DFT results

Nb2CN (10-10) (R-3m, #166), 5.4 Å thin film by PBEsol => density of electronic states g(E) within roughly 0.2 eV on either side of the Fermi level 0.454 states/eV per atom
hydrophilite (calcium chloride), (001) slab, 10.3 Å thin film by r2SCAN => E_vac − E_VBM 7.1 eV
CaAu2Cd (Fm-3m), (110) surface, 7.3 Å film by AM05 => surface energy γ 0.9 J m⁻²
In2GaAl2As5 (R3m) by r2SCAN+rVV10 => conduction-band effective mass 0.06 m₀
FeSi-type cobalt monogermanide (001), 4.6 Å thin film by r2SCAN => mean nearest-neighbor separation 2.323 Å, distance between the top and bottom atomic planes of the slab 2.998 Å, minimum distance between any two atoms 2.294 Å
NaCl-type cesium chloride (110), 17.5 Å thin film by HSE06+D3(BJ) => electron affinity (EA) 1.1 eV
In5N2As3 (11-20) (R3m, #160), 5.9 Å thin film by r2SCAN => E_vac − E_VBM 5.1 eV
β-lead(II) oxide (Pbcm, #57), isolated sheet, 4-layer by PBE+D3(BJ) => E_vac − E_VBM 4.7 eV
ordered TiPtGe0.5Si0.5 (P-4m2, #115), neutral Pt-on-Ge antisite, biaxially strained by -0.75% in the (001) plane, cell of 48 atoms by PBE => theoretical largest spacing between adjacent energy levels near the Fermi level 0.441 eV, theoretical E_gap (HOMO-LUMO) 0.000 eV
ScInO3 (R3c) by PBE => theoretical band gap 2.7 eV
ordered Sn0.25Ge0.75S1.5Se0.5 (R-3m, #166) by LDA => formation energy referenced to the R-3m phases of Sn2S3Se and Ge2S3Se 7.371 meV per atom, Hill-averaged Poisson ratio 0.256, speed of sound (longitudinal, polycrystalline) 4.437 km/s, polycrystalline shear wave velocity 2.542 km/s, θ_D from elastic constants 308.3 K
ordered Mg0.2Cd0.6Hg0.2Te (Imm2, #44) by HSEsol => theoretical largest spacing between adjacent energy levels near the Fermi level 1.164 eV, theoretical E_gap (HOMO-LUMO) 1.164 eV
MgCuO2 (P2_1/m, #11) by MACE-MPA-0+D3(BJ) (machine-learned potential) => formation energy from the elements -1.7 eV atom⁻¹
gamma-stannous fluoride (001) (P4_12_12, #92), 6.2 Å thin film by PBE => E_vac − E_VBM 5.9 eV
ordered Cd0.25Mg0.5Zn0.25Se (P-42m, #111) by PBE => K_0 48 GPa
IrCu (11-20) (P-6m2, #187), 4.0 Å thin film by LDA => vacuum work function 4.8 eV
w-boron nitride (P6_3mc, #186), neutral native N interstitial, B-rich case, periodic cell with 36 atoms by PET-OMat-S (machine-learned potential) => E_form 10.9 eV
sodium plumbite (010) (P2_12_12_1, #19), 13.5 Å thin film by PBEsol => surface energy γ 0.7 J m⁻²
Lu3InAl4O12 (R3, #146) by PBEsol => orientationally averaged effective hole mass (harmonic average) 1.952 m₀, formation energy referenced to the R3c phases of LuAlO3 and InAlO3 5.867 meV per atom
Si6C5Ge (R3, #146), neutral missing Si atom (site 1 of 4), pure-element reservoirs, 24-atom supercell by PBE+D3 (remark: doubtful: it includes the strain energy of another functional's geometry) => E_form 5.3 eV
monoclinic indium monoselenide (C2/m, #12) by PBE+D3(BJ) => lattice constant a 11.89 Å, b 4.140 Å, cell parameter along the c axis 4.504 Å, volumetric mass density 6.210 g/cm³, mean nearest-neighbor separation 2.689 Å, cell angle beta (conventional cell) 110.8 degrees [measured: InSe (rhombohedral, R3m): density = 5.59 g/cm³]
MnFe (P4/mmm, #123) by PET-OMat-S (machine-learned potential) => formation energy from the elements 0.0 eV atom⁻¹
GeTe3S (Cm, #8) by rev-vdW-DF2 => cell volume per atom 29 Å³ per atom
ordered NbAs0.25P0.75 (Cc, #9), Ge-on-P substitution (site 2 of 3), site fraction 1/12 by PW91 (remark: doubtful: it includes the strain energy of another functional's geometry) => substitutional energy 1.7 eV
ruthenium aluminide (P4/mmm, #123), neutral Ru-on-Al antisite, 32-atom supercell at -2.4% equibiaxial strain parallel to (001), Al-rich growth conditions by AM05 (remark: doubtful: it includes the strain energy of another functional's geometry) => E_form 3.6 eV
alpha-quartz-type beryllium fluoride (0001), 10.6 Å thin film by PBE+D3 => electron affinity (EA) 2.5 eV
ordered Sc0.5Al0.5N (11-20) (P3m1, #156), 10.0 Å thin film by PBE (remark: doubtful: it includes the strain energy of another functional's geometry) => surface energy γ 1.5 J m⁻²
ordered Hf0.5Zr0.5STe, isolated sheet by AM05 => density of electronic states g(E) within roughly 0.4 eV on either side of the Fermi level 0.172 states/eV per atom
wurtzite zinc sulphide (11-20), 5.7 Å thin film by PBE+D3 => theoretical E_g (direct) 2.892 eV [measured: bulk ZnS (2H, P63mc): band gap = 3.91 eV (2 K, gap at Gamma)]
NaCl-type tin monoselenide (110), 8.4 Å thin film by PBEsol => E_vac − E_VBM 4.5 eV [measured: SnSe (orthorhombic (GeS-type, Pnma)): ionisation energy = 4.92 eV ((100) face, XPS secondary cut-off)]
GeZrO4 (Cmmm), (010) surface, 10.0 Å film by HSE06@PBE => theoretical E_g (direct) 2.680 eV
ordered Ta0.5Nb0.5MoAl6 (Pmmm, #47), neutral missing Al atom (site 1 of 6), 32-site supercell by r2SCAN => average displacement of first-nearest-neighbor atoms away from the defect site -0.034 Å, max. displacement of host atoms 0.062 Å